First-principles data

Compound  Symmetry  System  Functional  Remark  Calculated band gap [eV]  measured
monoclinic Al1 Cu4 In3 O8  #10  -  DFT-PBEsol  -  0.54  -
tetragonal S3 W1  #129  at a pressure of 6 GPa  DFT-HSE06  -  0.00  -
Ge2SbAsSe5  P3m1  -  DFT (LDA)  -  0.16  -
trigonal Ge2Sb2Te5  -  (0001) plane strained biaxially by -3%, remaining dimensions unchanged  DFT-HSE06  doubtful: the run may have ended in a false, metastable or unconverged electronic or spin state  0.00  unstrained Ge2Sb2Te5 (hexagonal, P-3m1): optical gap 0.5 eV
PbSi4C7  P-6  at 3 GPa  GW (G0W0@PBE)  -  0.43  -
ScHf2TaO8  I-4  -  DFT-r2SCAN  -  4.11  -
Li6SbBi  R-3m  +1% biaxial strain in the (0001) plane, other dimensions held  HSE06@PBE  -  0.94  -
trigonal Al1 Ga1 N3 Y1  #156  -  DFT-PBEsol  -  0.94  -
hexagonal Ga1 P1  #186  cell parameters taken from GaAs  DFT-HSE06  -  1.43  Ga1 P1 (wurtzite, P63mc): band gap 2.13 eV (nanostructure, 4 K)
tetragonal Pd1 S1  #131  -  DFT-HSE06  -  0.98  Pd1 S1 (P42/m): band gap 1.6 eV
monoclinic Ba2BiTaO6  -  +0.5% biaxial strain parallel to (001)  PBE0@PBE  -  4.34  Ba2BiTaO6 (R-3): band gap 3.2 eV (film, 40 nm, optical absorption)
InBCO  -  sheet  DFT-PBE  -  0.82  -
monoclinic O7 Sc1 Si2 Y1  #5  cell parameters taken from YLuSi2O7  DFT-PBE  -  4.31  -
Bi2 Te3  -  ultrathin sheet, +2% uniaxial strain along the shortest lattice vector  HSE06@PBE  -  1.33  -
rhombohedral Al2 As1 P1  #160  -  DFT-HSE06  -  2.15  -
MgS  R3m  -  DFT-HSE06  -  4.56  -